{"formula": "B3 CaTe", "case": "pressure: 1.5 GPa", "xc": "DFT-LDA", "mean high-frequency relative permittivity": 4.377, "direction-averaged n(0)": 2.092, "double refraction (n_e − n_o)": 0.000}
{"formula": "Rb2HgSe2", "sg": "I4/mmm", "case": "lattice fixed to that of K2HgSe2", "xc": "SOGGA11", "mean high-frequency relative permittivity": 3.336, "direction-averaged n(0)": 1.826}
{"formula": "NaPt2Se3", "sg": "R-3m", "xc": "DFT (PBEsol)", "remark": "doubtful", "mean high-frequency relative permittivity": 12.44, "direction-averaged n(0)": 3.527}
{"formula": "beta-GaN", "xc": "r2SCAN+D3(BJ)-ATM", "mean high-frequency relative permittivity": 5.505, "direction-averaged n(0)": 2.346, "double refraction (n_e − n_o)": 0.000, "observed": "electronic permittivity = 5.3 (zincblende, 300 K), refractive index = 2.5 (zincblende, at 413 nm)"}
{"formula": "KInSiGeO6", "sg": "C2", "xc": "AK13", "mean high-frequency relative permittivity": 2.871, "direction-averaged n(0)": 1.694}
{"formula": "Fr3HCl2", "sg": "P-3m1", "xc": "r2SCAN meta-GGA", "mean high-frequency relative permittivity": 2.595, "direction-averaged n(0)": 1.611, "double refraction (n_e − n_o)": 0.000}
{"formula": "KNa2P", "sg": "Immm", "xc": "DFT (PBEsol)", "remark": "doubtful", "mean high-frequency relative permittivity": 7.030, "direction-averaged n(0)": 2.651}
{"formula": "InGa2Al2P5", "sg": "R3m", "xc": "DFT (PBEsol)", "remark": "doubtful", "mean high-frequency relative permittivity": 9.741, "Tr(κ_L)/3 at 300 K [W/m-K]": 30.31, "κ_L (⊥ c, 300 K) [W/m-K]": 37.53, "lattice thermal conductivity parallel to c (300 K) [W/m-K]": 15.85, "orientation-averaged phonon thermal conductivity at 300 K for isotopically pure material [W/m-K]": 31.10, "direction-averaged n(0)": 3.121}
{"formula": "NaMg2Cd2P3", "sg": "R-3m", "xc": "DFT (PBEsol)", "remark": "doubtful", "mean high-frequency relative permittivity": 10.10, "direction-averaged n(0)": 3.178}
{"formula": "Ca2AuO2Br", "sg": "R-3m", "xc": "r2SCAN+D3(BJ)", "mean high-frequency relative permittivity": 4.029, "direction-averaged n(0)": 2.007, "double refraction (n_e − n_o)": -0.038}
{"formula": "Sr2Li2SSeF2", "sg": "P4mm", "xc": "AM05", "mean high-frequency relative permittivity": 3.972, "direction-averaged n(0)": 1.993, "double refraction (n_e − n_o)": -0.118}
{"formula": "Rb2BiSbO4", "sg": "C2", "xc": "BLYP", "mean high-frequency relative permittivity": 3.693, "direction-averaged n(0)": 1.922}
{"formula": "Zn3SeTeS", "sg": "Cc", "xc": "DFT (PBEsol)", "remark": "doubtful", "mean high-frequency relative permittivity": 7.645, "direction-averaged n(0)": 2.765}
{"formula": "K4InI3Br2", "sg": "C2/m", "case": "uniaxial [010] strain of +3%", "xc": "r2SCAN meta-GGA", "mean high-frequency relative permittivity": 3.144, "direction-averaged n(0)": 1.773}
{"formula": "Ba4SbCl5", "sg": "Immm", "xc": "r2SCAN meta-GGA", "remark": "doubtful: differences from other cells or methods may come from unequal k-meshes, smearings or other settings", "mean high-frequency relative permittivity": 3.690}
{"formula": "zinc-blende ZnSe", "sg": "F-43m", "case": "-3% uniaxial strain along [001]", "xc": "DFT (PBEsol)", "remark": "doubtful", "mean high-frequency relative permittivity": 7.440, "direction-averaged n(0)": 2.728, "observed": "unstrained ZnSe (F-43m): electronic permittivity = 5.7, refractive index = 2.4 (infrared)"}
{"formula": "K2In2Si3GeO12", "sg": "P1", "xc": "r2SCAN+D3(BJ)", "mean high-frequency relative permittivity": 3.010, "direction-averaged n(0)": 1.735}
{"formula": "Y2S3", "sg": "C2/c", "xc": "DFT (PBEsol)", "mean high-frequency relative permittivity": 6.555, "direction-averaged n(0)": 2.560, "observed": "Y2S3 (P21/m): refractive index = 2.61 (at 589 nm)"}
{"formula": "B3As2Sb", "sg": "Imm2", "case": "+2.4% isotropic strain within the (010) plane", "xc": "DFT (PBEsol)", "remark": "doubtful", "mean high-frequency relative permittivity": 10.86, "Tr(κ_L)/3 at 300 K [W/m-K]": 221.6, "orientation-averaged phonon thermal conductivity at 300 K for isotopically pure material [W/m-K]": 267.9, "direction-averaged n(0)": 3.296}
{"formula": "Cs2CaBr2I2", "sg": "I4/mmm", "xc": "DFT (PBEsol)", "mean high-frequency relative permittivity": 3.170, "direction-averaged n(0)": 1.780, "double refraction (n_e − n_o)": 0.017}
{"formula": "ScLaO3", "sg": "C2/c", "xc": "r2SCAN meta-GGA", "mean high-frequency relative permittivity": 4.667, "direction-averaged n(0)": 2.160, "observed": "ScLaO3 (Pnma): refractive index = 2.11 (film, ellipsometry at 400 nm)"}
{"formula": "MgHg2Te3", "sg": "Cmc21", "xc": "r2SCAN+D4", "remark": "doubtful", "mean high-frequency relative permittivity": 8.800, "direction-averaged n(0)": 2.967}
{"formula": "In2Ti2O7", "sg": "C2/m", "xc": "r2SCAN meta-GGA", "mean high-frequency relative permittivity": 4.180, "direction-averaged n(0)": 2.045}
{"formula": "ZnHfO3", "sg": "R-3", "xc": "r2SCAN+D3(BJ)", "mean high-frequency relative permittivity": 4.328, "direction-averaged n(0)": 2.080, "double refraction (n_e − n_o)": -0.121}